DFT results

At the r2SCAN, of the electrons alone, at long wavelengths level, W₂LuTlO₈ [P-3m1] shows a refractive index of 1.762 and a birefringence of 0.055. According to HSE, KRbTeSe₂ [Cm] has a formation energy of -0.88 eV per atom. At the GGA-PBEsol level, ZnBaSi [P6₃/mmc] shows a phonon-limited resistivity at 300 K of 67.8 μΩ cm. At the r²SCAN level, Chevrel-phase Mo₆BaS₈ shows a volume of 20.1 Å³ per atom. In experiments on it, the volume is 19.54 Å³/atom (177 K, diffraction). According to r²SCAN, α-caesium lead iodide has a formation energy of -1.17 eV per atom. As measured, CsPbI3 (Pnma) has a formation enthalpy of -538.9 kJ/mol (solution calorimetry in DMSO). At the optB86b-vdW level, TaTiSe₄ [P2/m] shows a magnetic moment of 0.00 μB per atom. According to r²SCAN, AlGaLi [I4₁/amd] has a formation energy of -0.19 eV per atom. At the r²SCAN level, zinc aluminum sulfide [I-42m] shows a formation energy of -1.19 eV per atom.